Au₈CuIn₂ intermetallic in #71, (001) face, 11.8 Å thick film / HSE / DOS within ~0.2 eV of EF 0.312 states/eV per atom
NbRh intermetallic in #123, (101) face, 6.8 Å thick film / TM (remark: doubtful: it includes the strain energy of another functional's geometry) / surface formation energy 2.75 J m-2
Zr₂PdGa intermetallic in #123, (110) face, 6.4 Å thick film / HSE / WF 3.97 eV
β-Ga2Se3 in Cc, Ir substituting for Ga (site 1 of 2), 1 in 12 / r²SCAN / theoretical occupied-unoccupied gap 0.295 eV
Ti₂In₅ intermetallic in #127, (100) face, 5.0 Å thick film / HSEsol / WF 4.01 eV
Pb₂AsI in #160, Sn-for-As substitution, 1 out of 7 / r²SCAN / lattice constant a 4.390 Å / lattice parameter c 24.67 Å / average distance from the impurity site to the 6 nearest atoms 3.088 Å / atomic volume change ΔΩ/Ω0 1.124 %
ScPt2Zn in P63/mmc, (11-20) surface, 10.6 Å film / r²SCAN / WF 4.41 eV
InRhF₆ (indium rhodium fluoride) in #148 / r²SCAN / lattice constant a 5.040 Å / lattice parameter c 14.21 Å
C14 Laves phase Tc₂Sc in #194, Mg-for-Sc substitution, 1 out of 12 / DFT-LDA (remark: doubtful: it includes the strain energy of another functional's geometry) / substitutional energy 1.01 eV
Ga6PAs5 in Cm, (010) surface, 17.9 Å film / GGA-PBEsol / surface formation energy 0.71 J m-2
Ag₆Cu₃Al₅Sn intermetallic in #42 / rVV10 / DOS within ~0.4 eV of EF 0.381 states/eV per atom / energy relative to the composition-weighted average of Ag₂CuSn₂ and Ag₂CuAl₂ in their I4/mmm forms 41.44 meV/atom
zincblende ZnTe, Zr-for-Zn substitution, 1 out of 16 / GGA-PBEsol (remark: doubtful: the moment doesn't fit the electron count, so bands are partly filled on this k-mesh) / theoretical largest eigenvalue gap in the neighborhood of the Fermi level 1.226 eV / theoretical occupied-unoccupied gap 0.000 eV; vs observed: undoped ZnTe (F-43m): band gap = 2.26 eV
ZrTa₂Nb₃ intermetallic in #123, (110) face, 4.7 Å thick film / HSEsol (remark: doubtful: it includes the strain energy of another functional's geometry) / surface formation energy 2.30 J m-2
ramsdellite TiO₂ in #62 / r²SCAN (remark: doubtful: two programs disagree under PBEsol) / spectral reflectance at 589 nm 19.93 % / extinction coefficient k at 193 nm 1.000
BaSr2Te3 in C2/c / GGA-PBEsol / static dielectric constant κ 12.1
In₂TeSe in #187, Zn-for-In substitution (next to 1 In and 3 Te), 1 out of 16 / sX-LDA / theoretical occupied-unoccupied gap 0.000 eV
Ni2H in P-3m1, (10-11) surface, 9.6 Å film / PET-OMat-S (machine-learned potential) / surface formation energy 1.54 J m-2
AsSeCl in #11, isolated sheet, thickness of 2 layers / DFT-LDA / conduction band minimum below the vacuum level 4.89 eV
NiAgF₂ (nickel silver fluoride) in #166, (112̄0) face, 5.8 Å thick film / AM05 (remark: doubtful: it includes the strain energy of another functional's geometry) / surface formation energy 0.71 J m-2
Hf2Ru6C in Fm-3m, neutral Hf vacancy, 36-atom cell, from the pure elements / r2SCAN+SOC / defect formation energy 5.98 eV
Hf₆In₅Sb (hafnium indium antimonide) in #65, Cd-for-In substitution (site 2 of 3), 1 out of 15 / MACE-MPA-0 (machine-learned potential) / substitutional energy 0.22 eV
CaGeO₃ wollastonite in #2 / DFT-LDA (remark: doubtful: it includes the strain energy of another functional's geometry) / ΔHf -2.67 eV/atom; vs observed: formation enthalpy = -1285.3 kJ/mol (triclinic, 298 K)
Ta3W3Mo in Cm, Nb substituting for W (site 1 of 3), 1 in 12 / r2SCAN+SOC (remark: doubtful: it includes the strain energy of another functional's geometry) / substitutional energy 0.03 eV
Ba₂SrCr₂O₈ (barium strontium chromium oxide) in #160, neutral O vacancy (site 4 of 4), 26-atom host supercell / r²SCAN / DOS within ~0.4 eV of EF 0.269 states/eV per atom / DOS spin polarization near EF 99.84 % / total spin magnetic moment of the cell 6 μB